## Nb2NClF6 in Pma2
HSE06 results
calculated band gap: 2.64 eV

## K3Na3H2Te2 in R-3m
HSE06 results
calculated band gap: 3.46 eV

## Na2TlAuO2 in Pnnm
r²SCAN results
calculated band gap: 0.23 eV

## YBiTa2O8 in P2
HSE06 results
calculated band gap: 4.40 eV

## Tl6PdO3 in P-31m
HSE06 results
calculated band gap: 0.00 eV

## β-LZC
HSE06 results
calculated band gap: 4.77 eV

## MgHgP2S6 in R3
HSE06 results
calculated band gap: 2.64 eV

## magnesium thioaluminate (MgAl2S4) in I-4
HSE06 results
calculated band gap: 4.41 eV
expt.: MgAl2S4 (Pnma): optical gap = 4.33 eV (at 13 K, by optical absorption, on a single crystal)

## BiMgO(BO3) in Pnma
HSE06 results
calculated band gap: 4.65 eV

## ScAcO3 in Imma
HSE06 results
calculated band gap: 5.72 eV

## SrCdF4 in P4/mmm
r²SCAN results
calculated band gap: 4.80 eV

## CsBa2GeS4Cl in P21/c
HSE06 results
calculated band gap: 3.79 eV
expt.: CsBa2GeS4Cl (monoclinic): band gap = 3.33 eV

## rubidium tetrafluoroaluminate (RbAlF4) in P4/mbm
HSE06 results
calculated band gap: 9.52 eV

## SrLuOsH7 in P3m1
HSE06 results
calculated band gap: 3.90 eV

## CdGaAlTe4 in I-4
r2SCAN+rVV10 results
calculated band gap: 1.56 eV

## LiNi2Be in Fm-3m
PBEsol results
calculated band gap: 0.00 eV

## chalcopyrite InAlAs2
HSE06 results
calculated band gap: 1.64 eV

## Li2PtSe3 in C2/m
HSE06 results
calculated band gap: 1.31 eV

## Rb2LiBiF6 in P4/mmm
HSE06 results
calculated band gap: 4.98 eV

## wurtzite-derived Mg2SbN3
HSE06 results
calculated band gap: 2.73 eV

## RbNaTa2O6 in R3m
HSE06 results
calculated band gap: 3.81 eV

## HfZrN2S in P3m1
evGW0 results
calculated band gap: 1.70 eV

## KNaMg2H3F3 in R-3m
HSE06 results
calculated band gap: 4.94 eV

## antimony telluroiodide (SbTeI) in C2/m
HSE06 results
calculated band gap: 1.20 eV
expt.: SbTeI (phase not stated): optical gap = 1.25 eV (along c, light polarised E parallel to c)

## ScRhPd2H2 in C2
r²SCAN results
calculated band gap: 0.00 eV

## Sr(OH)2 in Pnma
HSE06 results
calculated band gap: 5.92 eV

## yavapaiite-type BaTi(PO4)2
HSE06 results
calculated band gap: 4.45 eV
expt.: BaTi(PO4)2 (phase not stated): band gap = 3.8 eV (298 K)

## CsKCl2F2 in I4mm
HSE06 results
calculated band gap: 4.54 eV

## Bi2GaSe4Cl in C2/m
HSE06 results
calculated band gap: 1.74 eV

## CaLaN2H in R3m
r2SCAN+rVV10 results
calculated band gap: 1.89 eV

## Zr2SnN in P63/mmc
r²SCAN results
calculated band gap: 0.00 eV

## CaGeS2 in P21/m, start: r²SCAN
GW (G0W0 from r2SCAN) results
calculated band gap: 1.96 eV